DFT results

- AuAgIn2 in P3m1: PBEsol formation energy from the elements 0.0 eV per atom
- rhombohedral Mg4HgSe2Te3 in R3m, no. 160, +1.6% axial strain in the [11-20] direction: r2SCAN cell length c 54.25 Å, density ρ 4.463 g cm⁻³, nearest-neighbor distance averaged over all atoms 2.698 Å, shortest center-to-vertex distance in the Hg coordination polyhedron 2.685 Å, longest Hg bond length in the first coordination shell 2.803 Å, average strain perpendicular to the loading direction -0.541 %
- bcc Ta: PBEsol longitudinal sound speed in the polycrystalline material 4.225 km s⁻¹, shear sound speed (polycrystalline) 2.036 km s⁻¹, Debye temperature from elastic constants 261.4 K [expt.: longitudinal speed of sound = 4159 m/s (293 K), transverse speed of sound = 2036 m/s (293 K), Debye temperature = 250 K (calorimetric, low-temperature limit)]
- tetragonal BeMgSi2As4 in I-4, no. 82, biaxially strained by -3% in the (001) plane: PBEsol effective mass of electrons 0.32 m₀
- trigonal Mg2Zn2SSe3 in P3m1, no. 156: GW (G0W0 from HSE06) computed smallest valence-to-conduction band gap at the same k-point 3.567 eV
- FeCo6Ge in P-6m2: PBEsol volume 11 Å^3/atom
- monoclinic HgZnBeSe3 in Cm, no. 8: HSE06 computed band-gap energy 1.8 eV
- cubic V7CaO12 in Im-3, no. 204: SevenNet-0 (machine-learned potential) volume 11 Å^3/atom
- rhombohedral UNaSe4 in R-3m, no. 166: PBEsol density ρ 6.409 g cm⁻³, nearest-neighbor distance averaged over all atoms 2.763 Å, a 4.903 Å, cell length c 21.54 Å, average distance from the Se site to its first coordination shell 2.893 Å
- orthorhombic WN in Pnma, no. 62: r2SCAN B0 372 GPa [expt.: WN (P-6m2): bulk modulus = 383 GPa]
- orthorhombic CuNi2Ca2 in Immm, no. 71: HSE06 formation energy from the elements -0.1 eV per atom
- Zn4GeSb3 in Pm-3m: GAM (remark: doubtful) DOS near EF (about ±0.2 eV) 0.544 states/eV per atom
- Fe2CoPd9 in P4/mmm: PBEsol a 3.814 Å, cell length c 11.46 Å, density ρ 11.24 g cm⁻³, nearest-neighbor distance averaged over all atoms 2.695 Å, shortest center-to-vertex distance in the Pd coordination polyhedron 2.693 Å, longest Pd bond length in the first coordination shell 2.710 Å
- orthorhombic Hf2CuYN4 in Cmcm, no. 63: PBEsol volume 12 Å^3/atom
- Co2TaSi2 in I4/mmm: PBEsol+DMFT maximum long-time d-shell magnetic moment in the paramagnetic phase 0.101 μ_B, largest equal-time local magnetic moment of any d shell 1.335 μ_B, quasiparticle mass enhancement factor m*/mb 1.212
- LaGaB2O6 in R-3: MS2 effective mass of electrons 1.52 m₀
- orthorhombic Sn2PbBaO6 in Pmm2, no. 25, biaxially strained by -3% in the (010) plane: r2SCAN a 3.997 Å, b 8.398 Å, cell length c 3.996 Å, density ρ 8.393 g cm⁻³, nearest-neighbor distance averaged over all atoms 2.152 Å, shortest center-to-vertex distance in the Pb coordination polyhedron 2.555 Å
- Mn2GeSe4 in I-42m, -2.4% uniaxial strain along [001]: HLE16 computed band-gap energy 1.6 eV
- cubic Zn4STe3 in P-43m, no. 215: r2SCAN (remark: doubtful) effective mass of electrons 0.26 m₀
- tetragonal HgLiCsTe2 in I-4m2, no. 119: LDA volume 31 Å^3/atom
- monoclinic Zn2PtPd2O8 in C2/m, no. 12: LAK volume 12 Å^3/atom
- CaSn2Zn3O6 in P4mm: r2SCAN DOS near EF (about ±0.4 eV) 0.029 states/eV per atom
- alpha-AgSbS2 in C2/c, no. 15: HSE06@PBE computed band-gap energy 2.2 eV [expt.: band gap = 1.7 eV (miargyrite)]
- tetragonal Ni2RhW in I4/mmm, no. 139: PBEsol elastic stiffness c13 219.8 GPa, elastic stiffness c33 376.0 GPa, elastic stiffness c44 164.8 GPa, polycrystalline Poisson's ratio ν (Hill average) 0.319, longitudinal sound speed in the polycrystalline material 5.713 km s⁻¹, shear sound speed (polycrystalline) 2.947 km s⁻¹
- orthorhombic Pd3Cu5Co in Imm2, no. 44, at a pressure of 5 GPa: PBEsol a 3.497 Å, b 7.964 Å, cell length c 7.843 Å, density ρ 10.58 g cm⁻³, nearest-neighbor distance averaged over all atoms 2.530 Å, shortest center-to-vertex distance in the Pd coordination polyhedron 2.549 Å
- tetragonal AlPt2Ti in P4/mmm, no. 123, biaxially strained by -1% in the (001) plane: SCAN DOS near EF (about ±0.2 eV) 0.509 states/eV per atom, mean Fermi velocity ⟨vF⟩ 4.345 10⁵ m/s, ΔE vs. the undeformed cell 1.187 meV per atom, mean biaxial stress (tension positive) -1.882 GPa
- tetragonal MoNb7 in P4/mmm, no. 123: MS-B86bl DOS near EF (about ±0.2 eV) 1.293 states/eV per atom
- RbPrS2 in R-3m: mBEEF maximum atom-resolved spin moment 1.926 μ_B
- tetragonal Sn4GaZn3Sr2 in P-4m2, no. 115: PBEsol volume 24 Å^3/atom
- monoclinic PtCo3Ge4 in C2/m, no. 12, fixed Co3NiGe4 cell: SevenNet-0 (machine-learned potential) polycrystalline shear modulus in the Voigt-Reuss-Hill approximation 40.79 GPa, polycrystalline Young's modulus (Hill) 114.1 GPa, polycrystalline Poisson's ratio ν (Hill average) 0.398, longitudinal sound speed in the polycrystalline material 4.855 km s⁻¹, shear sound speed (polycrystalline) 1.997 km s⁻¹, Debye temperature from elastic constants 283.0 K
- monoclinic ZnHg2Cd3Te6 in Cm, no. 8: PBEsol formation energy from the elements -0.3 eV per atom
- hexagonal HfScN in P-6m2, no. 187, at a pressure of 10 GPa: TPSS DOS near EF (about ±0.2 eV) 0.361 states/eV per atom